First-principles data

With r2SCAN+rVV10, we obtain for Ba2Au3Ga (Pmm2) a density of states within about 0.2 eV of the Fermi level of 0.548 states/eV per atom.

Calculations on CdCuTeF (P4/nmm) with PBEsol+D3(BJ) yield a volume of 17 Å³/atom.

Calculations on Pt4Pd4ZnAg (C2/m) with PBEsol yield a formation energy of -0.1 eV/atom.

With PBEsol, we obtain for LiSn2Cl5 (P1) an elastic Debye temperature of 157.6 K.

Calculations on V2Pt3Zn (P4/mmm) with r2SCAN yield a formation energy of -0.6 eV/atom.

With MACE-MPA-0 (machine-learned potential), we obtain for InAlPSb (R3m) (+1.2% uniaxial strain parallel to [1-100]) an energy relative to the unstrained cell of 0.735 meV/atom and a uniaxial stress, positive in tension of 0.714 GPa.

Calculations on PbMnF6 (R-3) with PBEsol yield a volume of 15 Å³/atom.

With PBEsol, we obtain for CsLaTe2 (R-3m) an elastic constant C13 of 18.66 GPa, an elastic constant C33 of 45.43 GPa, an elastic constant C44 of 17.41 GPa, a Poisson's ratio (Hill average) of 0.271, a longitudinal speed of sound in a polycrystal of 2.956 km/s and a transverse speed of sound in a polycrystal of 1.657 km/s.

Calculations on K2CaSnO4 (P2/m) with r2SCAN yield a formation energy of -2.1 eV/atom.

Calculations on In3Ga2AsBi4 (Imm2) with PBEsol yield an elastic Debye temperature of 160.4 K.

Calculations on BePb2Sn3Te6 (C2/m) with PET-OMat-S (machine-learned potential) yield a volume of 33 Å³/atom.

Calculations on Hg6S3Se2Te (P3m1) (at the lattice parameters of Cd6S3Se2Te) with HISS yield a calculated band gap of 0.0 eV.

With r2SCAN+D3(BJ), we obtain for 1T-HfSe2 (P-3m1) (-1.6% uniaxial strain along [1-100]) a lowest optical phonon at the zone centre (negative if imaginary) of 103.7 cm⁻¹.

Calculations on Pb8SSe3Te4 (R-3m) with PET-MAD-S 1.6 (machine-learned potential) (remark: without LO-TO splitting) yield a highest zone-center phonon frequency of 140 cm-1.

With r2SCAN+rVV10+SOC, we obtain for Ge3Si4C7 (R3m) a volume of 11 Å³/atom.

Calculations on Be4IrGa (F-43m) with LDA yield a calculated band gap of 0.4 eV.

With SevenNet-0 (machine-learned potential), we obtain for InZnAsO (R-3m) an elastic constant C44 of 8.77 GPa, a Poisson's ratio (Hill average) of 0.451, a longitudinal speed of sound in a polycrystal of 3.826 km/s, a transverse speed of sound in a polycrystal of 1.139 km/s and an elastic Debye temperature of 148.7 K.

In experiments on unstrained Fe3Ga (Fm-3m), the ordered moment is 1.5 μB (for Fe, 298 K, site A). Calculations on L12 Fe3Ga (+1% (001) biaxial strain) with vdW-DF2 yield a density of states within about 0.2 eV of the Fermi level of 0.546 states/eV per atom, a mean Fermi velocity of 2.645 10⁵ m/s, a spin polarisation near the Fermi level of -37.58 %, a largest spin moment on one atom of 2.394 μB, an energy relative to the unstrained cell of 0.589 meV/atom and a mean in-plane stress, positive in tension of 0.767 GPa.

Calculations on ZrSiC2 (P3m1) with AM05 yield a formation energy of 0.0 eV/atom.

Experimentally, CoMg (Fd-3m) has a volume of 15.57 Å³/atom (diffraction). Calculations on CoMg (Pm-3m) with LAK yield a volume of 16 Å³/atom.

Calculations on CdZn3S3Te (Cm) (-1.5% uniaxial strain parallel to [100]) with LDA (remark: doubtful: the gap is so narrow that the bands may be crossed or inverted) yield a calculated smallest direct gap of 0.120 eV.

Calculations on NbIr2 (I41/amd) with HSE06 yield a calculated band gap of 0.0 eV.

Calculations on Cu2ZnGeSe3Te (Cm) with r2SCAN (remark: without LO-TO splitting) yield a highest zone-center phonon frequency of 254 cm-1.

With BEEF-vdW, we obtain for In4Sb3Bi (P-43m) (+3% biaxial strain in the (001) plane) a volume of 39 Å³/atom.

With r2SCAN+SOC, we obtain for Pt5Sn2 (P4/mmm) a volume of 18 Å³/atom.

In the lab, Al0.75Ga0.25N (alloy, wurtzite, P63mc) shows a band gap of 5.25 eV (film, 300 K, deep-UV photoluminescence). With GW (G₀W₀@r2SCAN), we obtain for GaAl3N4 (P-43m) (+0.75% biaxial strain in the (001) plane) a calculated band gap of 4.9 eV.

Calculations on CaEuSn4 (P2/m) with vdW-DF-cx+U yield a net magnetic moment of 1.2 μB/atom.

With PBEsol, we obtain for V2Tl (I4/mmm) (on the lattice of Nb2Tl) a density of states within about 0.2 eV of the Fermi level of 0.980 states/eV per atom and a mean Fermi velocity of 2.726 10⁵ m/s.

Calculations on InBiTa2O8 (P-1) (+0.8% biaxial strain in the (001) plane) with HSE06 yield a lattice constant a of 5.404 Å, a lattice constant b of 7.664 Å, a lattice constant c of 7.596 Å, a density of 8.760 g/cm³, a mean distance to the nearest neighbour of 1.983 Å and a shortest distance from Bi to its first shell of neighbours of 2.207 Å.

Calculations on SrAlO3 (Pm-3m) (+3% [110]/[001] shear strain) with WC (remark: without LO-TO splitting) yield a highest zone-center phonon frequency of 667 cm-1.

Calculations on SnZn4Se5 (Imm2) (+0.5% (001) biaxial strain) with PBEsol (remark: doubtful) yield a mean electronic relative permittivity of 8.684 and a long-wavelength refractive index (mean over directions) of 2.947.

Calculations on RbKBr2 (R-3m) with G0W0+BSE yield a binding energy of the lowest direct exciton of 1.051 eV, an energy of the lowest bright exciton of 6.117 eV and a refractive index at 589 nm with excitons of 1.639.